DFT results

r²SCAN run on Ni2BiS in P-6m2 finished: E_form = -0.05 eV atom⁻¹
r2SCAN+U run on FeTiSn(PO4)3 in R3c finished: maximum magnetic moment on an individual atom = 3.98 Bohr magnetons, magnetization = 0.00 T, energy of the lowest non-ferromagnetic order relative to the ferromagnetic state = -17.1 meV per magnetic atom
RPBE run on Mo2MnB2 in P4/mbm, (001) facet, slab: large finished: RPBE ΔE_ads(*Cl) = -2.14 eV
r²SCAN run on DyFe2Al in P-3m1 finished: ρ_calc = 7.49 g/cm³, energy above the lowest-energy combination of other phases = 60 meV atom⁻¹, density of states at the Fermi level = 0.54 per eV per atom
r2SCAN+rVV10 run on Y4PbS2 in Cmcm, (131) facet finished: γ_surf = 1.08 J/m^2
HSE06 run on foordite tin niobate finished: calculated band gap = 2.49 eV; vs lab value: optical gap 2.33 eV (roughly, with about 2.45 eV in most powders from a flux, at an unstated temperature, by diffuse reflectance)
r2SCAN+U run on CrVMoO7 in P-1, (010) facet finished: γ_surf = 0.37 J/m^2
r2SCAN+rVV10 run on Ti5AgSn3 in P6_3/mcm, (10-11) facet finished: γ_surf = 1.68 J/m^2
r²SCAN run on Ti3O4F in C2/m finished: E_form = -3.13 eV atom⁻¹
r2SCAN+rVV10 run on Mg2ZnSe2S in Cmc2_1 finished: Wulff shape flatness = 1.04, surface area fraction of the dominant form on the equilibrium crystal shape = 23 %, mean specific surface energy of the Wulff polyhedron = 0.66 J/m^2, formation energy E_f of 5 nm NPs = -1.161 eV atom⁻¹
r²SCAN run on η6-Cu5Sn4, (11-1) facet finished: γ_surf = 0.87 J/m^2
r2SCAN+rVV10 run on Sn2Sb2Se5 in P-3m1 finished: mean atomic volume = 27.0 Å3/atom
RPBE run on Cu8As in I4/mmm, (301) facet finished: RPBE ΔE_ads(*O) = 0.96 eV
PBEsol run on indium(III) tungstate in Pbcn finished: mean atomic volume = 18.9 Å3/atom; vs lab value: volume 18.38 Å³/atom (diffraction)
r²SCAN run on Sc15In32AlO72 in P3 finished: total magnetic moment per atom = 0.00 μB/atom
r²SCAN run on MgSnAsP in Cc finished: ρ_calc = 3.93 g/cm³, energy above the lowest-energy combination of other phases = 2 meV atom⁻¹, cohesive energy per atom = 3.22 eV atom⁻¹
r2SCAN+rVV10, against HSE06's band edges run on MgZnTe2 in P-4m2, P_Te center finished: acceptor level above the VBM = 0.58 eV, deepest defect level measured from the nearest band edge = 0.58 eV
r²SCAN run on V5SiC2 in I4/mcm, B_i center finished: ΔM_tot of the cell on adding one B atom = 0.00 Bohr magnetons
the study of doping limits (r2SCAN, against HSE06's band edges) run on SrSnN2 in Pna2_1 finished: n-type Fermi-level pinning position below the conduction band edge = -0.56 eV, p-type Fermi level limit above Ev = 0.94 eV
r²SCAN run on Cs2Cd2O3 in P2_1/c finished: total magnetic moment per atom = 0.00 μB/atom
r²SCAN run on bismuth copper selenium oxide in P4/nmm, (102) facet finished: IP = 4.03 eV
r²SCAN run on Sc3SeS3 in I4132 finished: E_form = -2.11 eV atom⁻¹
RPA, on RPBE's structures run on MnPd2 in Pnma, (010) facet finished: E_ads(H) from the RPA = -0.32 eV
the study of doping limits (r2SCAN+rVV10, against HSE06's band edges) run on palladium thiophosphate in P-3m1 finished: n-type Fermi-level pinning position below the conduction band edge = 0.20 eV